Calculated properties

r2SCAN run on CaCu2Si (R-3m, no. 166) finished: volume per atom = 17.9 Å^3/atom
HSE06+D3 run on PtSSe (R-3m, no. 166) finished: volume per atom = 20.3 Å^3/atom
HSE06+D3 run on AgSeSTaO7 (Ama2, no. 40) finished: volume per atom = 14.3 Å^3/atom
MACE-MPA-0 (machine-learned potential) run on ScCu4P2 (R-3m, no. 166) finished: volume per atom = 13.9 Å^3/atom
HSE06 run on Ga4Se3STe2 (Cm) finished: volume per atom = 28.7 Å^3/atom
MS2 run on Sr8SnPbO12 (R-3, no. 148) finished: volume per atom = 15.8 Å^3/atom
optB86b-vdW run on NbTe4 (P4/mcc) finished: volume per atom = 29.3 Å^3/atom; vs observed: volume = 27.67 Å³/atom (diffraction)
r2SCAN run on PdPt3Ge2 (Pmc21) finished: volume per atom = 15.5 Å^3/atom
HSE06 run on Zr3TiCo4Ge4 (Cm, no. 8) finished: volume per atom = 15.1 Å^3/atom
r2SCAN run on MgZn2P2 (P-3m1, no. 164) finished: volume per atom = 17.3 Å^3/atom
PBEsol run on K2NaYCl6 (R-3, no. 148) finished: volume per atom = 28.6 Å^3/atom
r²SCAN+D3(BJ) run on Nb2Pt3S2Se8 (C2/m) finished: volume per atom = 21.1 Å^3/atom